Calculated properties

| compound | symmetry | case | functional | remark | result | experiment |
|---|---|---|---|---|---|---|
| antifluorite Be2B | Fm-3m | - | PBE | - | formation energy 0.04 eV per atom | formation enthalpy = -16.7 kcal/mol (298 K) |
| CsTlSnBr6 (cesium thallium tin bromide) | F-43m, cubic | - | r2SCAN | - | electronic permittivity by r2SCAN 3.78 | - |
| Cs4BiCl (cesium bismuth chloride) | I41/amd, tetragonal | - | r2SCAN+rVV10 | - | volume 54.5 Å³ per atom | - |
| TaCrGe (tantalum chromium germanide) | P-62m, hexagonal | ISPIN = 1 | r2SCAN | - | density 11.72 g/cm³; cohesive energy 5.28 eV/atom; states at Fermi level 0.437 per eV per atom | - |
| RbNi2F6 (rubidium nickel fluoride) | Fd-3m, cubic | - | r2SCAN+U | - | largest atomic moment 1.44 μB; magnetisation 0.27 T; size of the spin polarisation at Fermi level 100 %; lead of parallel spins over the best other order 21.4 meV per magnetic atom | - |
| SrMnO3 (strontium manganese oxide) | R-3m, rhombohedral | - | r2SCAN+U | - | volume 13.8 Å³ per atom | SrMnO3 (P63/mmc): volume = 11.64 Å³/atom (diffraction) |
| TlLuO2 (thallium lutetium oxide) | P-3m1, trigonal | - | r2SCAN+rVV10 | - | formation energy -2.66 eV per atom | - |
| MgZr2Br6 (magnesium zirconium bromide) | P-3m1, trigonal | - | HSE06 | - | computed band gap 1.34 eV | - |
| Tm6AuBi2 intermetallic | P-62m, hexagonal | - | r2SCAN | 4f moments left out | net magnetic moment 0.49 μB per atom | - |
| Mg4MnO5 | R-3m | double counting: following, kelvin: 600 | PBEsol+DMFT at 600 K | - | magnetic ions' share of the states at the poorer edge of the gap by DMFT, taken as 0 if there is no gap or a wide band sets it 0.0 %; mean lasting moment of the Mn atoms by DMFT 4.8 μB | - |
| FeSi-type OsSi | - | - | r2SCAN | - | density 13.46 g/cm³; energy above competing phases -2 meV/atom; cohesive energy 6.77 eV/atom | density = 13.71 g/cm³ (FeSi type) |
| Ra7SrO8 (radium strontium oxide) | P4/mmm, tetragonal | - | r2SCAN+rVV10 | - | formation energy -2.63 eV per atom | - |